DFT results

monoclinic NiIrPt$_{2}$Si$_{4}$ (space group Pm) | DFT (PBEsol) | computed E$_{gap}$ 0.0 eV
rhombohedral Zn$_{3}$Mg$_{2}$S$_{4}$Se (space group R3m), +4.5% strain applied along the [11$\bar{2}$0] axis | DFT (PBEsol) | direction-averaged hole mass m$_{h}$ (harmonic mean) 0.611 m0
hexagonal PbV$_{6}$Ge (space group P$\bar{6}$m2) | DFT-LDA | density of electronic states g(E) within roughly 0.2 eV on either side of the Fermi level 1.283 states/eV per atom
tetragonal niobium diarsenide (NbAs$_{2}$) (space group I4/mmm) | DFT (PBE) | cell volume per atom 17 Å^3/atom [experiment: NbAs2 (C2/m): volume = 18.01 Å³/atom (295 K, diffraction)]
orthorhombic scandium orthotantalate (ScTaO$_{4}$) (space group Cmmm) | SevenNet-0 (machine-learned potential) (remark: without LO-TO splitting) | highest optical phonon frequency at Γ 764 1/cm
BiSbTe$_{3}$, sheet | HSE06@PBE (remark: doubtful) | electron affinity χ 4.1 eV
cubic Pb$_{3}$Y (space group Pm$\bar{3}$m) | MACE-MPA-0 (machine-learned potential) | arithmetic mean of the Voigt and Reuss shear moduli 12.44 GPa | polycrystalline Young's modulus (Hill) 34.36 GPa | elastic stiffness coefficient c$_{11}$ 58.16 GPa | elastic stiffness coefficient c$_{12}$ 43.27 GPa | elastic stiffness coefficient c$_{44}$ 17.55 GPa | VRH Poisson's ratio 0.381
PtMoTe4 (space group P-6m2) | DFT-LDA | computed E$_{gap}$ 0.0 eV
antifluorite Mg2Ge (space group Fm-3m) | PET-MAD-S 1.6+D3(BJ) (machine-learned potential) | cell volume per atom 21 Å^3/atom
monoclinic GeSi$_{2}$O$_{6}$ (space group C2), +1.2% equibiaxial strain in (001) | SevenNet-l3i5 (machine-learned potential) | cell volume per atom 14 Å^3/atom
4H-stannic sulfide | PBE+D3(BJ) | cell volume per atom 23 Å^3/atom
orthorhombic In$_{3}$PAsSb (space group Imm2), +1.5% equibiaxial strain in (100) | DFT (PBE) | cell volume per atom 31 Å^3/atom
YSc3Al2N6 (space group Cm), -1.5% uniaxial strain along [001], other dimensions held | DFT (PBE) | direction-averaged hole mass m$_{h}$ (harmonic mean) 0.450 m0 | E$_{strain}$ 2.259 meV atom⁻¹ | uniaxial stress (tension positive) -4.006 GPa
tetragonal caesium superoxide, under 4 GPa | DFT (PBEsol) (remark: without LO-TO splitting) | highest optical phonon frequency at Γ 1202 1/cm [experiment: CsO2 (I4/mmm) at ambient pressure: highest zone-centre phonon = 1136 cm⁻¹ (single crystal, Raman)]
In2Al3N5 (space group R-3m), -1.2% biaxial strain in the (0001) plane | DFT (PBE) | computed E$_{gap}$ 2.2 eV
orthorhombic WCoP (space group Pnma), uniaxially strained by +3% along [010], zero transverse strain | PW91 | density of electronic states g(E) within roughly 0.4 eV on either side of the Fermi level 0.646 states/eV per atom | E$_{strain}$ 11.83 meV atom⁻¹ | uniaxial stress (tension positive) 10.14 GPa
tetragonal ReWO$_{6}$ (space group P4/mmm), -0.75% equibiaxial strain in (001) | DFT (PBEsol) | density of electronic states g(E) within roughly 0.2 eV on either side of the Fermi level 0.164 states/eV per atom
orthorhombic Al$_{3}$CuCo$_{2}$W$_{2}$ (space group Pmmm), -0.75% equibiaxial strain in (100) | PET-OMat-S (machine-learned potential) (remark: doubtful: it relaxed to a cell whose proportions differ from the given one's by over 8%) | cell volume per atom 13 Å^3/atom
perovskite potassium metatantalate | DFT (PBEsol) | cell volume per atom 13 Å^3/atom [experiment: volume = 12.69 Å³/atom (298 K, diffraction)]
orthorhombic lithium metatantalate (LiTaO$_{3}$) (space group Cmcm) | DFT (r2SCAN) | relative energy vs. the R3c polymorph 204.3 meV atom⁻¹
tetragonal yttrium orthotantalate (YTaO$_{4}$) (space group P$\bar{4}$m2) | hybrid DFT (HSE06) | computed E$_{gap}$ 3.9 eV [experiment: YTaO4 (P2/c): optical gap = 5.1 eV (at an unstated temperature, from absorption and luminescence, on a powder)]
ZrTa5C6 (space group C2/m) | PW91 | formation energy from the elements -0.8 eV per atom
orthorhombic Sn$_{8}$CuAu (space group C222), +3% shear, axes [100] and [001] | DFT (r2SCAN) | nearest-neighbor distance averaged over all atoms 2.793 Å | shortest Sn–X distance (X in the first shell) 2.763 Å | maximum distance from Sn to its first-shell neighbors 3.167 Å
rhombohedral Ge$_{2}$C$_{3}$ (space group R$\bar{3}$m) | PET-MAD-S 1.6 (machine-learned potential) | cell volume per atom 11 Å^3/atom
tetragonal MnTiPb$_{2}$O$_{6}$ (space group P4/mmm) | hybrid DFT (HSE06) | computed E$_{gap}$ 0.0 eV
tetragonal ThSbS (space group P4/nmm) | SevenNet-0 (machine-learned potential) | bulk modulus K 87 GPa
MoWSTe$_{3}$, sheet | DFT (PBE) (remark: doubtful) | electron affinity χ 3.6 eV
monoclinic AlGaInP$_{3}$ (space group Cm) | DFT (PBE) | direction-averaged hole mass m$_{h}$ (harmonic mean) 0.248 m0 | arithmetic mean of the Voigt and Reuss shear moduli 42.04 GPa | polycrystalline Young's modulus (Hill) 105.7 GPa | VRH Poisson's ratio 0.257 | hardness (Vickers, empirical estimate) 6.348 GPa
orthorhombic MoNbTaP$_{3}$ (space group Amm2), +2% strain applied along the [100] axis | r²SCAN+rVV10 | computed E$_{gap}$ 0.0 eV
triclinic TiSi$_{2}$GeO$_{8}$ (space group P$\bar{1}$), under 12 GPa | DFT (r2SCAN) | cell volume per atom 8 Å^3/atom
TiO2-II (space group Pbcn), -0.5% uniaxial strain along [001] | GFN1-xTB (tight binding) (remark: without LO-TO splitting) | highest optical phonon frequency at Γ 707 1/cm [experiment: unstrained TiO2 (rutile, P42/mnm): highest zone-centre phonon = 826 cm⁻¹ (single crystal, B2g mode)]
monoclinic PtCoSr$_{3}$O$_{6}$ (space group Cc) | PBE+U | largest local spin magnetic moment μ$_{spin}$ 2.690 μ_B